Calculated properties

non-SCC DFTB (tight binding) run on alpha-cristobalite SiO2 (P41212) finished: volume = 14 Å³ per atom; vs lab value: volume = 14.27 Å³/atom (296 K, diffraction)
DFT-PBE run on ZrAs2S6 (P42/m) finished: volume = 29 Å³ per atom
DFT-PBE run on Hf1 O4 Sn1 (I4₁/a) finished: volume = 12 Å³ per atom
DFT-PBEsol run on ordered Ga₀.₇₅Al₀.₂₅N (Cm) finished: volume = 11 Å³ per atom
DFT-PBE run on Ti1 W1 (P2₁/m) finished: volume = 16 Å³ per atom
PET-MAD-S 1.6 (machine-learned potential) run on ThAs (Pm-3m) finished: volume = 24 Å³ per atom; vs lab value: ThAs (Fm-3m): volume = 26.62 Å³/atom (diffraction)
MACE-MPA-0 (machine-learned potential) run on Pt3 Sc2 Si2 (Pbam) finished: volume = 16 Å³ per atom; vs lab value: volume = 15.87 Å³/atom (298 K, diffraction)
DFT-PBE run on Bi3 Fe2 Ni1 S8 (R3m) (remark: doubtful) finished: volume = 22 Å³ per atom
DFT-PBEsol run on K2TaNbO6 (Fm-3m) finished: volume = 13 Å³ per atom
SevenNet-0 (machine-learned potential) run on Al1 Ga1 In1 N3 (Cc) finished: volume = 13 Å³ per atom
DFT (LDA) run on Co3 Fe2 Ni3 (Pmmm) finished: volume = 10 Å³ per atom
DFT-PBEsol run on Nb1 Si4 Ti1 (Amm2) finished: volume = 14 Å³ per atom
SevenNet-l3i5+D3(BJ) (machine-learned potential) run on Pt1 S4 Se2 Sn2 (C2/m) finished: volume = 22 Å³ per atom
DFT-PBE run on Ge1 Hf2 O8 Ti1 (P1) finished: volume = 11 Å³ per atom
DFT-PBEsol run on Al3 Ga3 N8 Y2 (Pm) finished: volume = 13 Å³ per atom
PET-MAD-S 1.6 (machine-learned potential) run on tantalum carbide (Immm) finished: volume = 11 Å³ per atom; vs lab value: TaC (Fm-3m): volume = 11.04 Å³/atom (diffraction)
DFT-PBEsol run on SnSi2Ge3 (P3m1) finished: volume = 24 Å³ per atom
DFT-PBE run on α-iron finished: volume = 11 Å³ per atom; vs lab value: volume = 11.70 Å³/atom (8 K, diffraction)
DFT-PBE run on ZrSiC2 (P63mc) finished: volume = 13 Å³ per atom
DFT (LDA) run on rock-salt lead selenide finished: volume = 27 Å³ per atom; vs lab value: volume = 28.67 Å³/atom (298 K, diffraction)
rigid-ion Morse (force field) run on Sr3Ca2O5 (C2/m) finished: volume = 16 Å³ per atom
PET-OMat-S (machine-learned potential) run on C7 Ge1 (Amm2) finished: volume = 7 Å³ per atom
SevenNet-0+D3(BJ) (machine-learned potential) run on Ga1 In1 O3 (R3̄) finished: volume = 11 Å³ per atom; vs lab value: Ga1 In1 O3 (P63/mmc): volume = 11.42 Å³/atom (diffraction)
PBEsol+D3(BJ) run on Al1 As2 Ga1 In2 P2 (Cmm2) finished: volume = 23 Å³ per atom
DFT-PBEsol run on As1 Cs2 Se1 Y1 (P6̄m2) finished: volume = 43 Å³ per atom
DFT (LDA) run on silicon carbide (P6₃/mmc) finished: volume = 8 Å³ per atom; vs lab value: SiC (R3m): volume = 10.33 Å³/atom (diffraction)
PET-OMat-S (machine-learned potential) run on Al2 Co1 Ni1 Rh2 Ti2 (Cmmm) finished: volume = 14 Å³ per atom
DFT-PBEsol run on Ag2 K1 Sb1 Te4 (I4̄2m) finished: volume = 35 Å³ per atom
PET-MAD-S 1.6+D3(BJ) (machine-learned potential) run on chalcopyrite copper aluminum diselenide (I4̄2d) finished: volume = 21 Å³ per atom; vs lab value: volume = 21.54 Å³/atom (diffraction)
DFT-PBE run on Hf5ZrAl2N2 (Cm) finished: volume = 17 Å³ per atom
DFT-PBE run on C1 Ge1 Si1 Sn1 (P3m1) finished: volume = 19 Å³ per atom
DFT-PBE run on ordered AgBr₀.₅Cl₀.₅ (P4/mmm) finished: volume = 24 Å³ per atom